Simulation summary

DFT-PBE gives tetragonal Li<sub>2</sub>MnF<sub>6</sub> (lithium hexafluoromanganate(IV)) (space group #136) a calculated least direct gap of 2.43 eV.
r2SCAN linear response gives tetragonal KFeTe<sub>2</sub> (space group #119) a magnon bandwidth by linear response of 132 meV, a Curie-Weiss temperature by linear response of -1132 K, a magnon speed by linear response of 59.5 km/s and a mean-field Néel temperature by linear response of 1031 K.
DFT (r2SCAN) gives monoclinic Si (elemental silicon) (space group #10) a density of 2.08 g/cm³ and an energy above competing phases of 138 meV/atom. Measurements on Si (Fd-3m) find a density of 2.33 g/cm³ (bulk).
DFT (r2SCAN) predicts that monoclinic Tm<sub>5</sub>Re<sub>2</sub>O<sub>12</sub> (space group #12) has a density of 9.83 g/cm³ and an energy above competing phases of -25 meV/atom.
DFT (r2SCAN) gives orthorhombic VBC (space group #63) a volume of 8.1 Å³ per atom.
hybrid DFT (HSE06) gives orthorhombic LiBe(SO<sub>4</sub>)F (space group #20) a volume of 11.8 Å³ per atom.
r2SCAN+U fit to orders, Monte Carlo predicts that monoclinic MnFeF<sub>5</sub> (space group #5) (transition: Curie) has a Curie temperature by the fit to orders of 288 K.
DFT (r2SCAN) predicts that Co7Zn (space group Im-3m) has a net magnetic moment of 1.60 μB per atom.
DFT (r2SCAN) predicts that trigonal LiLuO<sub>2</sub> (space group #156) has a density of 7.16 g/cm³, an energy above competing phases of 58 meV/atom and a cohesive energy of 6.02 eV/atom.
DFT (r2SCAN) gives monoclinic BiMnSe<sub>2</sub>I (space group #12) a calculated band gap of 1.55 eV.
DFT-PBE predicts that WS2 (space group R3m) has a volume of 22.0 Å³ per atom. Experimentally, WS2 (P63/mmc) has a volume of 17.68 Å³/atom (diffraction).
r2SCAN+rVV10 gives tetragonal NaFeVO<sub>4</sub> (space group #82) a formation energy of -2.13 eV per atom.
r2SCAN+U predicts that orthorhombic Rb<sub>10</sub>Li<sub>4</sub>Fe<sub>5</sub>O<sub>20</sub> (space group #36) (remark: the magnetic order is undecided) has a net magnetic moment of 0.36 μB per atom.
hybrid DFT (HSE06) gives tetragonal Cu<sub>3</sub>VO<sub>4</sub> (copper(I) orthovanadate) (space group #121) a formation energy of -1.28 eV per atom.
hybrid DFT (HSE06) predicts that natisite-type Li<sub>2</sub>TiGeO<sub>5</sub> has a calculated least direct gap of 5.85 eV.
r2SCAN+rVV10 gives orthorhombic TlI<sub>7</sub> (space group #32) a net magnetic moment of 0.00 μB per atom.
hybrid DFT (HSE06) gives NaSr2GdTe4 (space group I4/mmm) a largest atomic moment of 7.05 μB and a magnetisation of 0.00 T.
r2SCAN+rVV10 gives monoclinic K<sub>3</sub>AuHg<sub>2</sub>Pb<sub>2</sub> (space group #12) a density of 7.21 g/cm³, an energy above competing phases of 60 meV/atom and a cohesive energy of 2.03 eV/atom.
DFT (r2SCAN) predicts that PtRh2O4 (space group Fmmm) has a volume of 12.6 Å³ per atom.
DFT (r2SCAN) predicts that WCo3B2 (space group R-3m) has a net magnetic moment of 0.00 μB per atom.
DFT (r2SCAN) predicts that GdYFe4 (space group R-3m) has a largest atomic moment of 7.61 μB, a magnetisation of 0.04 T, a size of the spin polarisation at Fermi level of 69 % and a lead of parallel spins over the best other order of -102 meV per magnetic atom.
r2SCAN+U predicts that monoclinic RbCr<sub>2</sub>F<sub>6</sub> (space group #14) has a volume of 14.6 Å³ per atom.
G0W0@r2SCAN gives monoclinic NaSH (sodium bisulfide) (space group #11) a calculated excess of the least direct gap over the band gap by G0W0, before the exciton of 0.00 eV.
DFT (r2SCAN) predicts that triclinic Na<sub>2</sub>BiAuO<sub>4</sub> (space group #2) has a volume of 15.5 Å³ per atom.